- CoAgAl2 in P4/mmm, -1% biaxial strain in the (001) plane: DFT-r2SCAN average DOS within approximately ±0.2 eV of the Fermi level 0.238 states/eV per atom, average band velocity magnitude at E_F 8.188 10⁵ m/s, spin polarisation in the vicinity of the Fermi level 24.47 %, largest on-site spin moment 0.672 Bohr magnetons
- NbZrSi2O8 in I-4, no. 82: DFT-PBEsol (remark: doubtful: it includes the strain energy of another functional's geometry) E_form -2.8 eV/atom
- Ga6SbBi5 in Pmm2, no. 25, +2.4% strain along the [100] axis, no transverse cell relaxation: DFT-r2SCAN calculated electronic band gap 0.0 eV
- Ru3IrO8 in Cmmm, no. 65, -2% biaxial strain parallel to (010): DFT-r2SCAN cell volume per atom 10 Å^3/atom
- ScBSb2 in Pmma, on the lattice of AlBSb2: r2SCAN+rVV10 average DOS within approximately ±0.2 eV of the Fermi level 0.431 states/eV per atom
- L12 Pd3Fe in Pm-3m: SCAN magnetic moment 1.1 Bohr magnetons per atom [lab value: saturation moment per atom = 1.1 μB (magnetic induction)]
- scheelite-type NaO4I in I41/a: GW (G0W0@PBE) calculated minimum direct band gap 4.254 eV
- NiBr2, sheet: rSCAN electron affinity (EA) 4.8 eV
- Sn2Ge3Si3 in Pm: DFT-PBEsol (remark: doubtful: it includes the strain energy of another functional's geometry) E_form 0.1 eV/atom
- ordered Hg0.5Zn0.5O in P3m1, no. 156: DFT-r2SCAN calculated electronic band gap 0.0 eV
- SmPtSi3 in I4mm, no. 107: DFT-PBE lattice parameter a 4.305 Å, c-axis length 9.733 Å, density 7.913 g/cm3, ⟨d_NN⟩ 2.560 Å, minimum first-shell distance around Sm 3.150 Å, distance from Sm to its farthest first-shell neighbor 3.405 Å
- ordered GeHf0.5Ti0.5O3 in Amm2, no. 38, same cell size and shape as Sn2HfTiO6: DFT-PBEsol ⟨d_NN⟩ 1.905 Å, Ge-site bond length averaged over the 5 nearest neighbours 2.330 Å
- ordered Si0.5Ge0.5 in P-3m1, no. 164: RPBE cell volume per atom 23 Å^3/atom
- TiV2 in Fd-3m, no. 227, uniaxial strain ∥ [111]: -0.75%: DFT-r2SCAN lattice parameter a 7.096 Å, density 5.567 g/cm3, ⟨d_NN⟩ 2.643 Å, minimum first-shell distance around Ti 2.930 Å, distance from Ti to its farthest first-shell neighbor 3.083 Å, average transverse strain 0.441 %
- InAl3Sb4 in R3m: DFT-PBE E_form -0.1 eV/atom
- LiInO2 in I4_1/amd, no. 141, -1.5% biaxial strain parallel to (001): PBEsol+D3(BJ) orientationally averaged effective hole mass (harmonic average) 0.991 m0, elastic strain energy 4.622 meV atom⁻¹, direction-averaged in-plane stress σ_ip (positive for tension) -4.346 GPa
- ordered AlP0.4As0.6 in R3m, no. 160, +1% biaxial strain parallel to (0001): DFT (LDA) orientationally averaged effective hole mass (harmonic average) 0.273 m0, elastic strain energy 2.303 meV atom⁻¹, direction-averaged in-plane stress σ_ip (positive for tension) 1.724 GPa
- Sn2GeS6, sheet: DFT-PBEsol calculated electronic band gap 1.2 eV
- cubic Ba2BiTaO6, +3% strain along the [111] axis, no transverse cell relaxation: PET-MAD-S 1.6 (machine-learned potential) elastic strain energy 7.607 meV atom⁻¹, σ_uniaxial (tensile > 0) 4.889 GPa
- Ga2OTeI2 in Pmm2, no. 25: DFT-PBEsol average DOS within approximately ±0.2 eV of the Fermi level 0.145 states/eV per atom
- Al8Se5S3 in Pm, +0.8% biaxial strain in the (001) plane: PBE+D3 (remark: doubtful) conduction-band effective mass 0.48 m0
- ScGa2AlO6 in R3, no. 146: MS2 conduction-band effective mass 0.36 m0
- Sr2TiSnO6 in P4/m, no. 83, -0.75% biaxial strain parallel to (110): rev-vdW-DF2 orientationally averaged effective hole mass (harmonic average) 1.127 m0
- ZrFeP in P-62m, no. 189: SevenNet-l3i5 (machine-learned potential) E_form -1.0 eV/atom
- cubic perovskite CaHfO3 in Pm-3m, at 12 GPa: GW (G0W0@LDA) calculated electronic band gap 6.0 eV
- Hf4Zr3C3N4 in I4mm: DFT-PBE lattice parameter a 3.259 Å, c-axis length 32.30 Å, density 10.45 g/cm3, ⟨d_NN⟩ 2.287 Å
- InGaO3 in R32, no. 155, R3 atomic arrangement with 75% mixed pairs: HSE06@PBE calculated electronic band gap 2.9 eV [lab value: InGaO3 (β-Ga2O3 type, C2/m): band gap = 3.3 eV (approximate)]
- Na2TeO3 in Pma2, no. 28, uniaxial strain ∥ [100]: +1.5%: RPBE (remark: doubtful: it includes the strain energy of another functional's geometry) elastic strain energy -3.800 meV atom⁻¹
- GePbCSn in P-4m2, no. 115: PET-OMat-S (machine-learned potential) (remark: without LO-TO splitting) highest optical phonon frequency at Γ 448 cm⁻¹
- BeCo in Pm-3m, no. 221: DFT-PBEsol cell volume per atom 9 Å^3/atom [lab value: volume = 8.85 Å³/atom (diffraction)]
- rhombohedral MoS2, uniaxial strain ∥ [11-20]: +2.4%: GFN1-xTB (tight binding) (remark: doubtful: it relaxed to a cell whose proportions differ from the given one's by over 8%) cell volume per atom 18 Å^3/atom [lab value: unstrained MoS2 (R3m): volume = 17.68 Å³/atom (diffraction)]
- W2MoGeSi5 in Cm, no. 8, -0.75% biaxial strain parallel to (001): PET-OMAD-S (machine-learned potential) elastic strain energy 2.254 meV atom⁻¹, direction-averaged in-plane stress σ_ip (positive for tension) -3.591 GPa